Simulation summary

| formula | symmetry | case | theory | remark | result | expt. |
|---|---|---|---|---|---|---|
| GaS | R-3m | Te substituting for Ga, 1 out of 14 | r²SCAN+D3(BJ) | - | substitution energy E_sub 4.09 eV | - |
| TiNiCuAl | F-43m | (110) surface, 8.3 Å film | HSE06 | doubtful: it includes the strain energy of another functional's geometry | surface energy γ 2.02 J m-2 | - |
| HfRh2Zn | P4/mmm | neutral Hf vacancy, 32-atom cell | r2SCAN | - | density of electronic states g(E) within roughly 0.4 eV on either side of the Fermi level 0.303 states/eV per atom | - |
| Co3Rh | P6_3/mmc | - | MACE-MPA-0 (machine-learned potential) | - | shear modulus (VRH average) 90.03 GPa; polycrystalline Young's modulus (Hill) 235.0 GPa; second-order elastic constant C11 323.8 GPa; second-order elastic constant C12 151.5 GPa; second-order elastic constant C13 116.8 GPa; second-order elastic constant C33 392.9 GPa | - |
| CsCl-type CoSi | Pm-3m | W substituting for Co, doped with 12.5% tungsten | r2SCAN | - | density of electronic states g(E) within roughly 0.4 eV on either side of the Fermi level 0.291 states/eV per atom; spin polarization near E_F 9.72 %; total magnetization of the cell 5.065 μ_B; largest on-site spin moment 0.989 μ_B | - |
| D03-ordered AlFe3 | - | Sc substituting for Al, 1 out of 8 | r2SCAN | - | lattice parameter along the a axis 5.827 Å; average bond length at the dopant site (8 nearest neighbors) 2.557 Å; lattice volume change on a per-atom basis 2.129 % | - |
| AlInZr2 | I4/mmm | (1 0 0) facet, film thickness 6.5 Å | PET-OMat-S (machine-learned potential) | - | surface energy γ 1.28 J m-2 | - |
| half-Heusler HfPbPt | F-43m | - | HSE06 | - | calculated min. direct gap 1.454 eV; direction-averaged hole mass m_h (harmonic mean) 0.264 m₀ | - |
| VZn7 | Fm-3m | neutral Zn-on-vanadium antisite defect, supercell size: 32 atoms | PBEsol+DMFT | - | largest screened d-shell local moment in the paramagnetic phase 1.860 μ_B; largest instantaneous d-electron local moment 2.674 μ_B | - |
| Ag2SiTe3 | Imm2 | - | r2SCAN | - | lattice parameter along the a axis 4.352 Å; lattice parameter b 13.09 Å; cell length c 6.426 Å; crystallographic density D_x 5.683 g/cc; average nearest-neighbor distance ⟨d_NN⟩ 2.611 Å; minimum distance between any two atoms 2.491 Å | - |
| CaAl2O4 | P21/m | Ti substituting for Ca, 1 in 4 | PBEsol+DMFT | - | largest screened d-shell local moment in the paramagnetic phase 1.948 μ_B; largest instantaneous d-electron local moment 2.046 μ_B | - |
| La2MgY | P4mm | - | SevenNet-0 (machine-learned potential) | - | second-order elastic constant C44 4.48 GPa; VRH Poisson's ratio 0.434; isotropic aggregate V_P 2.740 km s⁻¹; polycrystalline shear wave velocity 0.938 km s⁻¹; θ_D^el 99.33 K | - |
| FeTaZr2 | P4mm | (1 1 0) facet, film thickness 8.8 Å | PBEsol | - | surface energy γ 1.89 J m-2 | - |
| Ba2BiI | R-3m | (11-20) facet, film thickness 12.6 Å | HSE06 | - | ionisation energy 3.47 eV | - |
| Zr2AuGe2 | P4/mbm | - | PET-OMat-S (machine-learned potential) | - | shear modulus (VRH average) 51.92 GPa; polycrystalline Young's modulus (Hill) 136.9 GPa; second-order elastic constant C11 156.3 GPa; second-order elastic constant C12 108.4 GPa; second-order elastic constant C13 105.3 GPa; second-order elastic constant C33 179.1 GPa | - |
| TiCo2Al2 | I4/mmm | Sn substituting for Al, 1 in 10 | PBEsol+DMFT | - | largest screened d-shell local moment in the paramagnetic phase 0.626 μ_B; largest instantaneous d-electron local moment 1.659 μ_B | - |
| Al4Ir2RhTi | R-3m | Ge substituting for Al (8-fold site), 1 out of 16 | HSE06 | not the ground state; doubtful: the cells may be in different spin or electronic states, so their differences needn't come from the stated change | density of electronic states g(E) within roughly 0.4 eV on either side of the Fermi level 0.266 states/eV per atom; spin polarization near E_F 6.69 %; total magnetization of the cell 2.456 μ_B; largest on-site spin moment 0.712 μ_B | - |
| Ni5Si | - | (010)-oriented film, ≈11 Å thick, Ni → Pt substitution at the outermost Ni sites | HSE12s | - | density of electronic states g(E) within roughly 0.2 eV on either side of the Fermi level 0.217 states/eV per atom; spin polarization near E_F 7.50 %; largest on-site spin moment 1.026 μ_B | - |
| Ba5Ca4Sr4 | P-1 | neutral native Ba interstitial, supercell size: 26 atoms | vdW-DF2 | doubtful: the cells may differ in a second way, such as a distortion that only some of them made, so their differences needn't come from the stated change | density of electronic states g(E) within roughly 0.4 eV on either side of the Fermi level 1.459 states/eV per atom | - |
| CdO | Pm-3n | (1 1 1) facet, film thickness 5.4 Å | LDA | - | calculated bandgap energy 1.09 eV | CdO (Fm-3m): optical gap 2.3 eV (undoped) |
| GaSc3 | P6_3/mmc | (0001) facet, film thickness 9.8 Å | PBEsol | - | density of electronic states g(E) within roughly 0.2 eV on either side of the Fermi level 1.613 states/eV per atom | - |
| Bi2O12S3 | C2/c | As substituting for O (site 1 of 6), 1 out of 24 | r2SCAN | - | total magnetization of the cell 1 μ_B; largest on-site spin moment 0.415 μ_B | - |
| As2K2Si | Ibam | S substituting for As, 1 out of 12 | optB86b-vdW | - | calculated widest gap in the density of states around E_F 0.997 eV; calculated energy gap between occupied and unoccupied states 0.000 eV | - |
| AsBiK2Mg2 | P4mm | - | HSE06 | - | lattice parameter along the a axis 4.721 Å; cell length c 8.152 Å; crystallographic density D_x 3.755 g/cc; average nearest-neighbor distance ⟨d_NN⟩ 3.068 Å; mean interatomic distance between bismuth and its 4 nearest neighbouring atoms 2.942 Å | - |
| H4PdRb2 | I4/mmm | (1 0 0) facet, film thickness 15.0 Å | HSE06 | - | ionisation energy 5.40 eV | - |
| PtS2Cl2 | C2/m | - | HISS | - | calculated min. direct gap 1.808 eV | - |
| PbCdSTe | R3m | - | r2SCAN | - | calculated min. direct gap 1.261 eV | - |
| wolframite-type MgMoO4 | P2/c | Te substituting for Mo, doped with 12.5% tellurium | mBEEF | - | calculated widest gap in the density of states around E_F 3.013 eV; calculated energy gap between occupied and unoccupied states 3.013 eV | undoped MgMoO4 (C2/m): band gap 4.97 eV (single crystal, optical absorption edge) |
| Al4As5In4P3 | Cm | Mg substituting for In (site 2 of 4), 1 out of 8 | optB88-vdW | doubtful: it includes the strain energy of another functional's geometry | substitution energy E_sub -0.26 eV | - |
| Se3Ti2 | R-3c | (10-11) facet, film thickness 7.8 Å | r²SCAN+SOC | doubtful: it includes the strain energy of another functional's geometry | surface energy γ 0.93 J m-2 | - |
| FeGeMn | Pnma | Si substituting for Ge, doped with 25% silicon | PBEsol | - | lattice parameter along the a axis 6.343 Å; lattice parameter b 3.161 Å; cell length c 7.453 Å; average bond length at the dopant site (9 nearest neighbors) 2.399 Å; lattice volume change on a per-atom basis -1.723 % | - |
| Al8Fe5 | I-43m | Ti substituting for Fe (12-fold site), 1 out of 10 | PBEsol+DMFT | - | largest screened d-shell local moment in the paramagnetic phase 1.466 μ_B; largest instantaneous d-electron local moment 2.164 μ_B | - |